Computed values

compound, space group, system, observed, theory, result
MnP-type ZrTe, Pnma, -0.5% uniaxial strain along [100], "ZrTe (Pnma): a = 7.391, b = 3.772, c = 6.943 Å (293 K, diffraction, on the paper's own axes)", PBE, unit cell dimension a 7.372 Å; b-axis length 3.792 Å; lattice constant c 7.020 Å; theoretical density 7.406 g/cm³; mean nearest-neighbour distance 2.877 Å; minimum distance from Zr to its nearest neighbors 2.877 Å
orthorhombic Ge2N2O, Imm2, -, -, PBE, unit cell dimension a 3.101 Å; b-axis length 9.329 Å; lattice constant c 4.933 Å; theoretical density 4.405 g/cm³; mean nearest-neighbour distance 1.808 Å; minimum distance from Ge to its nearest neighbors 1.782 Å
WMoO6, P4mm, -1% biaxial strain in the (001) plane, -, PBEsol, unit cell dimension a 5.231 Å; lattice constant c 4.031 Å; theoretical density 5.657 g/cm³; mean nearest-neighbour distance 1.796 Å; first-shell Mo bond distance (max.) 1.875 Å; lattice strain perpendicular to the (001) planes 1.115 %
orthorhombic MoCrMg2O8, Amm2, -, -, PBEsol, unit cell dimension a 6.349 Å; b-axis length 5.623 Å; lattice constant c 8.458 Å; theoretical density 3.570 g/cm³; mean nearest-neighbour distance 1.757 Å
monoclinic SnRe2WTe8, Pm, at 2 gigapascals, -, PBE+D3(BJ), unit cell dimension a 6.327 Å; b-axis length 3.380 Å; lattice constant c 13.63 Å; theoretical density 9.702 g/cm³; mean nearest-neighbour distance 2.746 Å; minimum distance from Sn to its nearest neighbors 2.868 Å
hexagonal Co3Ti3Si2Ge, P-6, under biaxial strain of -2% in the (0001) plane, -, PBE, unit cell dimension a 5.967 Å; lattice constant c 3.774 Å; theoretical density 6.410 g/cm³; mean nearest-neighbour distance 2.397 Å; minimum distance from Ti to its nearest neighbors 2.564 Å; first-shell Ti bond distance (max.) 3.107 Å
cubic TiSi (titanium monosilicide), F-43m, at 12 gigapascals, "TiSi (orthorhombic, Pnma) at ambient pressure: density = 4.32 g/cm³ (theoretical density)", PBEsol, unit cell dimension a 5.449 Å; theoretical density 3.118 g/cm³; mean nearest-neighbour distance 2.360 Å; average Ti-site bond length (4 nearest neighbors) 2.360 Å
ZrAgGe, I4/mmm, +0.5% uniaxial strain along [110], -, PBEsol, unit cell dimension a 3.885 Å; lattice constant c 14.28 Å; theoretical density 8.375 g/cm³; mean nearest-neighbour distance 2.720 Å; minimum distance from Ge to its nearest neighbors 2.710 Å; first-shell Ge bond distance (max.) 2.798 Å
rhombohedral BiAu5, R32, uniaxially strained by -0.8% along [1-100], -, PBE, unit cell dimension a 5.458 Å; lattice constant c 13.89 Å; theoretical density 16.46 g/cm³; mean nearest-neighbour distance 2.902 Å; minimum distance from Au to its nearest neighbors 2.881 Å; first-shell Au bond distance (max.) 3.337 Å
MnFePd3Ni3, Pmm2, +0.8% uniaxial strain along [001], -, PBEsol, unit cell dimension a 3.685 Å; b-axis length 3.714 Å; lattice constant c 7.337 Å; theoretical density 10.02 g/cm³; mean nearest-neighbour distance 2.569 Å; minimum distance from Pd to its nearest neighbors 2.551 Å
hexagonal VMnC2, P-6m2, uniaxially strained by -3% along [0001], -, PBEsol, unit cell dimension a 2.708 Å; lattice constant c 5.125 Å; theoretical density 6.627 g/cm³; mean nearest-neighbour distance 1.997 Å; minimum distance from Mn to its nearest neighbors 1.971 Å; first-shell Mn bond distance (max.) 1.971 Å
tetragonal ordered Hf0.2Ti0.8N, I4/m, uniaxially strained by +2% along [001], -, r²SCAN, unit cell dimension a 6.783 Å; lattice constant c 4.401 Å; theoretical density 7.215 g/cm³; mean nearest-neighbour distance 2.105 Å; minimum distance from Ti to its nearest neighbors 2.091 Å; first-shell Ti bond distance (max.) 2.201 Å
tetragonal lead titanium oxide, -, under biaxial strain of -1% in the (110) plane, "unstrained PbTiO3 (P4mm): density = 7.78 g/cm³ (ceramic); unstrained PbTiO3 (tetragonal perovskite, P4mm): a = 3.895, c = 4.146 Å (298 K)", PBEsol, unit cell dimension a 3.867 Å; lattice constant c 4.151 Å; theoretical density 8.110 g/cm³; mean nearest-neighbour distance 2.000 Å; minimum distance from Pb to its nearest neighbors 2.515 Å; first-shell Pb bond distance (max.) 2.790 Å
orthorhombic NiPt3Si8, Cmmm, at 5 gigapascals, -, PBEsol, unit cell dimension a 7.968 Å; b-axis length 11.20 Å; lattice constant c 3.984 Å; theoretical density 8.111 g/cm³; mean nearest-neighbour distance 2.382 Å; average Pt-site bond length (8 nearest neighbors) 2.463 Å
trigonal WHf2SiC4, P3m1, at 4 gigapascals, -, r²SCAN, unit cell dimension a 3.351 Å; lattice constant c 11.05 Å; theoretical density 9.536 g/cm³; mean nearest-neighbour distance 1.990 Å; minimum distance from Si to its nearest neighbors 1.892 Å; first-shell Si bond distance (max.) 1.996 Å
monoclinic WGeSi, Cm, under biaxial strain of -1% in the (001) plane, -, PBE, unit cell dimension a 12.63 Å; b-axis length 3.255 Å; lattice constant c 8.064 Å; theoretical density 10.99 g/cm³; mean nearest-neighbour distance 2.618 Å; minimum distance from W to its nearest neighbors 2.590 Å
SiGe, Fmmm, -, -, PBEsol, unit cell dimension a 3.921 Å; b-axis length 9.514 Å; lattice constant c 9.731 Å; theoretical density 3.686 g/cm³; mean nearest-neighbour distance 2.394 Å
Sc4IrCuAl2, R-3m, -, -, PBE, unit cell dimension a 4.689 Å; lattice constant c 22.95 Å; theoretical density 5.579 g/cm³; mean nearest-neighbour distance 2.860 Å; minimum distance from Sc to its nearest neighbors 2.849 Å; first-shell Sc bond distance (max.) 2.882 Å
hexagonal ordered W0.5Mo0.5N, P-6m2, ordered P-6m2 structure with 25% unlike-atom pairs, -, r²SCAN, unit cell dimension a 2.860 Å; lattice constant c 5.765 Å; theoretical density 12.52 g/cm³; mean nearest-neighbour distance 2.174 Å
rhombohedral LN, R3c, under biaxial strain of +1.5% in the (0001) plane, "unstrained LiNbO3 (R3c): density = 4644 kg/m³ (single crystal, 277 K); unstrained LiNbO3 (hexagonal, R3c): a = 5.15, c = 13.86 Å (single crystal)", PBE, unit cell dimension a 5.264 Å; lattice constant c 13.89 Å; theoretical density 4.418 g/cm³; mean nearest-neighbour distance 1.937 Å; minimum distance from Nb to its nearest neighbors 1.888 Å; first-shell Nb bond distance (max.) 1.888 Å
Mo2GaC MAX phase, P63/mmc, -, "a = 3.01, c = 13.18 Å (powder), density = 8.79 g/cm³ (theoretical density from lattice parameters)", PBEsol, unit cell dimension a 3.036 Å; lattice constant c 13.07 Å; theoretical density 8.714 g/cm³; mean nearest-neighbour distance 2.262 Å; minimum distance from Mo to its nearest neighbors 2.103 Å; first-shell Mo bond distance (max.) 2.103 Å
In2Al4N3Sb3, P3m1, -, -, r2SCAN+rVV10, unit cell dimension a 3.236 Å; lattice constant c 24.67 Å; theoretical density 5.528 g/cm³; mean nearest-neighbour distance 2.277 Å
calcite-type aluminum orthoborate, R-3c, under biaxial strain of -3% in the (0001) plane, "unstrained AlBO3 (R-3c): a = 4.464, c = 13.745 Å (diffraction)", PBEsol, unit cell dimension a 4.343 Å; lattice constant c 13.98 Å; theoretical density 3.744 g/cm³; mean nearest-neighbour distance 1.472 Å; minimum distance from Al to its nearest neighbors 1.891 Å; first-shell Al bond distance (max.) 1.891 Å
hexagonal VCrAs2Cl2, P-6m2, -, -, rev-vdW-DF2, unit cell dimension a 3.064 Å; lattice constant c 26.41 Å; theoretical density 5.006 g/cm³; mean nearest-neighbour distance 2.425 Å; minimum distance from Cl to its nearest neighbors 2.308 Å; first-shell Cl bond distance (max.) 2.389 Å
cubic Ni2CoFe, F-43m, -, -, PBEsol, unit cell dimension a 5.550 Å; theoretical density 9.019 g/cm³; mean nearest-neighbour distance 2.403 Å
monoclinic NbTa5C3, Cm, under biaxial strain of -2% in the (100) plane, -, r²SCAN, unit cell dimension a 16.42 Å; b-axis length 3.053 Å; lattice constant c 4.847 Å; theoretical density 14.13 g/cm³; mean nearest-neighbour distance 2.165 Å; minimum distance from C to its nearest neighbors 2.160 Å
GeBi2Te4, -, freestanding sheet, -, PBEsol, unit cell dimension a 4.282 Å; mean nearest-neighbour distance 3.000 Å; thickness between the outermost atoms 10.93 Å; minimum distance from Te to its nearest neighbors 2.965 Å; first-shell Te bond distance (max.) 3.234 Å
rhombohedral Zr6CN3, R3, under biaxial strain of -3% in the (0001) plane, -, r²SCAN, unit cell dimension a 5.504 Å; lattice constant c 16.15 Å; theoretical density 7.068 g/cm³; mean nearest-neighbour distance 2.249 Å; minimum distance from Zr to its nearest neighbors 2.244 Å; first-shell Zr bond distance (max.) 2.297 Å
cubic BiNb6Sb, Pm-3, -, -, r²SCAN, unit cell dimension a 5.315 Å; theoretical density 9.820 g/cm³; mean nearest-neighbour distance 2.710 Å; minimum distance from Nb to its nearest neighbors 2.623 Å; first-shell Nb bond distance (max.) 3.255 Å
tetragonal PbZnO2, P4mm, -, -, rev-vdW-DF2, unit cell dimension a 4.009 Å; lattice constant c 4.073 Å; theoretical density 7.726 g/cm³; mean nearest-neighbour distance 2.118 Å; minimum distance from Pb to its nearest neighbors 2.374 Å; first-shell Pb bond distance (max.) 2.374 Å
trigonal PbAg2GeO4, P-3m1, -, -, LDA, unit cell dimension a 3.256 Å; lattice constant c 12.68 Å; theoretical density 7.981 g/cm³; mean nearest-neighbour distance 2.068 Å; minimum distance from Ge to its nearest neighbors 2.098 Å; first-shell Ge bond distance (max.) 2.098 Å
tetragonal Al8Mn4Tm, I4/mmm, -, -, PBE, unit cell dimension a 8.805 Å; lattice constant c 5.018 Å